Within r²SCAN+rVV10, YGeTe3 in P21/m is found to have a calculated band gap of 0.00 eV. Within r²SCAN+U, BaCoO2 in P3_121 is found to have a calculated band gap of 1.91 eV. Within DFT-HSE06, As4CdIn4Se in Cm is found to have a calculated band gap of 0.51 eV. chalcopyrite LiInTe2 in I-42d was studied in DD-r²SCANH with spin-orbit coupling, where its excess of the least direct gap over the band gap by DD-r2SCANH equals 0.00 eV. AgInTe4Zn2 in I-42m was studied in HSEsol, where its net magnetic moment equals 0.00 μB per atom. The (10-17) surface of Na2Pb3Br8 in R-3m was studied in r²SCAN+rVV10, where its surface energy equals 0.24 J/m². Within DFT-r2SCAN, Ni5Pt2 in C2/m is found to have a formation energy of -0.08 eV per atom. Experimentally, TeZn (P63mc) has a band gap of 2.3 eV (nanostructure, micro-photoluminescence of single nanowires at room temperature). wurtzite TeZn was studied in DD-r²SCANH with spin-orbit coupling, where its calculated band gap equals 2.34 eV. The (130) surface plane of BHf4N2 in Cmcm was studied in RPBE, where its adsorption energy of H by RPBE equals -1.25 eV. Within r²SCAN+rVV10, NTaTi in P3m1 is found to have a density of 10.58 g/cm³, an energy above competing phases of 45 meV/atom, a cohesive energy of 7.30 eV/atom and a states at Fermi level of 0.25 per eV per atom. The (30-31) surface plane of CoTc3 in P6_3/mmc was studied in DFT-r2SCAN, where its work function equals 4.82 eV. Within DFT-r2SCAN, CMg2Sc2 in P-3m1 is found to have a mean surface energy of the equilibrium shape of 0.97 J/m², a share of the equilibrium shape on its main form of face of 32 %, a flatness of the equilibrium shape of 1.2, an elongation of the equilibrium shape of 1, a sphericity of the equilibrium shape of 0.90 and a formation energy of a 5 nm particle of -0.195 eV per atom.